DFT results

* LuNi2Si2 (I4/mmm): r2SCAN density 8.12 g/cm3, energy above the lowest-energy combination of other phases -56 meV/atom, E_coh per atom 5.44 eV atom⁻¹, DOS(E_F) 0.59 per eV per atom
* Hg2Ti5O12 (P-4, no. 81): PBE calculated lowest direct bandgap 3.42 eV
* Rb2K2V2O7 (C2/m, no. 12): HSE06 calculated energy band gap 5.09 eV
* SrSiB2O6 (P1, no. 1): r2SCAN density 3.75 g/cm3, energy above the lowest-energy combination of other phases 59 meV/atom, E_coh per atom 6.50 eV atom⁻¹
* LiSiB (Pnma, no. 62): HSE06 total magnetic moment per atom 0.00 μB per atom
* MnAu2 (I4/mmm, no. 139): r2SCAN volume 16.7 Å³/atom
* BaFe2O2S2 (Pmna, no. 53): r2SCAN highest magnetic moment on any atom 3.26 μB, μ_0M 0.00 T, energetic preference for ferromagnetism over the lowest-lying alternative ordering -549 meV per magnetic atom
* Ba2AgUO6 (I4/m, no. 87): r2SCAN highest magnetic moment on any atom 0.40 μB, μ_0M 0.00 T, energetic preference for ferromagnetism over the lowest-lying alternative ordering -19.2 meV per magnetic atom
* Pb2Fe(CN)6 (P-3, no. 147), compare: mixture: PBEsol against the same mixture PBEsol energy relative to the mixture of competing phases 263 meV/atom
* B2O3 (Cc): HSE06 calculated energy band gap 9.78 eV [observed: B2O3 (α, hexagonal, P3121): band gap = 9.0 eV]
* Rb2CuCrCl6 (P-3m1, no. 164): r2SCAN+U total magnetic moment per atom 0.00 μB per atom
* Cs2O (P4/nmm, no. 129): PBE formation energy -0.87 eV atom⁻¹ [observed: Cs2O (R-3m): formation enthalpy = -345.9 kJ/mol (298 K, thermochemical tables)]